Simulation summary

Task: estimate the PBEsol result for ordered CdSe$_{0.25}$S$_{0.75}$ (Cmmm).
Answer: mean atomic volume 20 Å³ per atom

Q: What does HSE06 give for MgTaBi (P4/nmm) (on the lattice of MgHfBi)?
A: The calculated energy gap is 0.0 eV.

Q: What does optPBE-vdW give for CoRhNiAg (Cmm2)?
A: The magnetic moment is 0.7 Bohr magnetons per atom.

Task: estimate the r2SCAN result for PtSn$_{4}$ (P3$_{1}$21).
Answer: density of states within about 0.4 eV of the Fermi energy 0.372 states/eV per atom, Voigt–Reuss–Hill shear modulus 29.31 GPa, E$_{Hill}$ 77.48 GPa, stiffness matrix element C11 110.7 GPa, stiffness matrix element C12 58.20 GPa and stiffness matrix element C13 50.98 GPa

Q: What does PBEsol give for Mg$_{2}$Al$_{2}$MnS$_{6}$ (C2/m) (remark: doubtful)?
A: The direction-averaged hole mass m$_{h}$ (harmonic mean) is 1.328 m₀.

Task: estimate the PBEsol result for IrNiZn$_{6}$ (Pmm2).
Answer: mean atomic volume 13 Å³ per atom

Task: estimate the SevenNet-l3i5 (machine-learned potential) result for Tl$_{2}$SnI$_{6}$ (Fm$\bar{3}$m).
Answer: ΔH$_{f}$ -0.6 eV/atom

Task: estimate the HSE06 result for ZnAu2Ga (P63/mmc).
Answer: density of states within about 0.2 eV of the Fermi energy 0.160 states/eV per atom

Q: What does PBEsol give for Rb$_{3}$FeO$_{4}$ (I4/mmm) (with the lattice vectors of K$_{3}$FeO$_{4}$) (remark: doubtful: two programs disagree under PBEsol)?
A: The magnetic moment is 0.1 Bohr magnetons per atom.

Q: What does MACE-MPA-0 (machine-learned potential) give for Sr$_{2}$Ca$_{2}$Sb$_{2}$Te (I4/mmm)?
A: The mean atomic volume is 39 Å³ per atom.

Task: estimate the GFN1-xTB (tight binding) result for BeSe (P63/mmc) (at 4 GPa).
Answer: mean atomic volume 15 Å³ per atom

Q: What does GW (G₀W₀@HSE06) give for Al$_{3}$B$_{3}$N$_{3}$SbP$_{2}$ (P31m)?
A: The calculated energy gap is 1.8 eV.

Q: What does HSE06 give for δ-TaN (Fm-3m) (at 7.5 GPa)?
A: The mean atomic volume is 10 Å³ per atom.
As measured, TaN (P6/mmm) at ambient pressure has a volume of 11.28 Å³/atom (diffraction).

Task: estimate the r2SCAN result for Ag$_{2}$Cu$_{3}$ (R$\bar{3}$m).
Answer: bulk modulus B 128 GPa

Q: What does DSH give for CsSbF$_{4}$ (C2)?
A: The calculated lowest direct band-gap energy E$_{dir}$ is 8.024 eV.

Q: What does HSE06 give for TaTcIrAl (P4$_{2}$/mmc) (remark: doubtful: it includes the strain energy of another functional's geometry)?
A: The ΔE vs. F$\bar{4}$3m order is 78.24 meV atom⁻¹.